Simulation summary

HSE06 hybrid DFT run on Co₃NiPt (space group #160), uniaxial strain ∥ [010]: +1.5% finished: computed band gap = 0.00 eV
HSE06 hybrid DFT run on Al₄Cu₂NbW (space group #21), C222 site ordering finished: computed band gap = 0.00 eV
r2SCAN meta-GGA run on Ag₄BaY (space group #216) finished: computed band gap = 0.00 eV
DD-RSH-CAM run on antiperovskite HLi₃Se, biaxial ε_∥ = +0.5%, (111) plane finished: computed band gap = 5.02 eV
HSE06 hybrid DFT run on Ag₂Au₂BaSe₈Sn₂Sr (space group #3), biaxial ε_∥ = +1%, (001) plane finished: computed band gap = 1.14 eV
HSE06 hybrid DFT run on LaY2Co2B2P3 (space group I4/mmm) finished: computed band gap = 0.00 eV
r2SCAN+D3(BJ) run on S₇Se₃Ti₂Zr₃ (space group #156) (remark: doubtful: the gap is so narrow that the bands may be crossed or inverted) finished: computed band gap = 0.06 eV
GGA-PBEsol run on Ga5NPAs3 (space group Cm), at 8 GPa (remark: doubtful: the gap is so narrow that the bands may be crossed or inverted) finished: computed band gap = 0.10 eV
r2SCAN+SOC run on cesium uranate (space group #65), under uniaxial strain of +3% in the [100] direction, other dimensions fixed finished: computed band gap = 1.94 eV
HSE06 hybrid DFT run on Al₃CoCu₂ (space group #123) finished: computed band gap = 0.00 eV
GGA-PBEsol run on CoGeZr (space group #62), under uniaxial strain of +2% in the [010] direction, other dimensions fixed finished: computed band gap = 0.00 eV
GGA-PBEsol run on Cd2BiPSe6 (space group Cmc21) finished: computed band gap = 0.77 eV
r2SCANh run on Al₇PSb₆ (space group #119), uniaxial strain ∥ [100]: +1% finished: computed band gap = 1.56 eV
HSE06 hybrid DFT run on sodium pyrosilicate (space group #13), biaxially strained by +2% in the (001) plane, cell otherwise fixed finished: computed band gap = 4.83 eV
r2SCAN+rVV10 run on Hg₂MgSTe₂ (space group #119), biaxial ε_∥ = +0.5%, (110) plane finished: computed band gap = 0.49 eV
HSE06 hybrid DFT run on Cu₄PdU (space group #216) finished: computed band gap = 0.46 eV
PBEsol+D3 run on C₁₀H₆Se₂ (space group #2), biaxially strained by +2% in the (001) plane, cell otherwise fixed finished: computed band gap = 2.43 eV
r2SCAN meta-GGA run on Zr3TiAs4 (space group P3m1) finished: computed band gap = 0.00 eV
r2SCAN meta-GGA run on Co₂Si₂Zr (space group #139), uniaxial strain ∥ [100]: -2% finished: computed band gap = 0.00 eV
OFR2 run on Ca3V2O7 (space group I4/mmm) finished: computed band gap = 0.00 eV
GGA-PBEsol run on C₃Hf₂OSn₂ (space group #166), P = 15 GPa finished: computed band gap = 0.00 eV
HSE12s run on AgAlS2 (space group Pna21) finished: computed band gap = 3.48 eV; vs observed: AgAlS2 (I-42d): band gap 3.13 eV (single crystal, room-temperature gap)
SOGGA run on Fe₁₄MnSi (space group #65) finished: computed band gap = 0.00 eV
HSE06 hybrid DFT run on BaCd₆Zn (space group #123), biaxial ε_∥ = +1%, (110) plane finished: computed band gap = 0.00 eV
DFT-LDA run on Ru4PtNi (space group P3m1) finished: computed band gap = 0.00 eV
HSE06 hybrid DFT run on CoV₁₁ (space group #71), uniaxial strain ∥ [001]: +2.4% finished: computed band gap = 0.00 eV
HSE06 hybrid DFT run on CuPSeTe (space group #160), at the lattice parameters of CuTeAsSe finished: computed band gap = 0.32 eV
MS0 run on MgNSn₃ (space group #221) finished: computed band gap = 0.00 eV
r2SCAN meta-GGA run on ReW₈ (space group #139) finished: computed band gap = 0.00 eV
r2SCAN meta-GGA run on NbTaW₂ (space group #225) finished: computed band gap = 0.00 eV
GGA-PBEsol run on Fe3Pt (space group P2/m), on the lattice of Fe3Ni finished: computed band gap = 0.00 eV
optPBE-vdW run on Ga₃SnSr₂Zn₄ (space group #115) finished: computed band gap = 0.00 eV